Calculated properties

At the r2SCAN level, FeB-type lanthanum monosilicide shows a volume of 25.9 Å³ per atom. When LaSi (Pnma) is measured, the volume is 25.16 Å³/atom (diffraction).